Computed values

* Ti4GaC2O (No. 187): HSEsol atomic volume 11.3 Å³/atom
* HfNb6C2N5 (No. 44): PET-MAD-S 1.6 (machine-learned potential) atomic volume 11.2 Å³/atom
* VSnTeS2Se (No. 8): r2SCAN+rVV10 atomic volume 23.8 Å³/atom
* Zr6MnAu (No. 65): PBEsol atomic volume 19.7 Å³/atom
* ordered Mg0.5Zn0.5S (No. 115), (001) plane strained biaxially by +0.75%: LDA atomic volume 20.2 Å³/atom
* Au3Cu (No. 44): EAM (force field) atomic volume 15.2 Å³/atom [experiment: Au3Cu (Pm-3m): volume 17.07 Å³/atom (diffraction)]
* SrPd2In (No. 166): SevenNet-l3i5 (machine-learned potential) atomic volume 24.2 Å³/atom
* TaPd (No. 129), (001) plane strained biaxially by +3%: OFR2 atomic volume 16.6 Å³/atom
* K2UO4 (I4/mmm): r²SCAN atomic volume 17.8 Å³/atom [experiment: volume 17.62 Å³/atom (diffraction)]
* SbGa4NAs4 (No. 160): r²SCAN atomic volume 21.6 Å³/atom
* InGa3Sb2As2 (P3m1), +1.2% uniaxial strain along [1-100]: PET-MAD-S 1.6 (machine-learned potential) atomic volume 27.4 Å³/atom
* Nb (No. 229): ADP (force field) atomic volume 17.7 Å³/atom [experiment: volume 18.07 Å³/atom (diffraction)]
* Nb3Ni4 (I4/mmm), +1.5% biaxial strain in the (110) plane: r²SCAN atomic volume 14.0 Å³/atom
* WIrCoCu (F-43m), at 6 GPa: r²SCAN atomic volume 13.1 Å³/atom
* YLuBi2 (No. 123): HSEsol atomic volume 29.8 Å³/atom
* LiLuNiGe (No. 216): LAK atomic volume 15.2 Å³/atom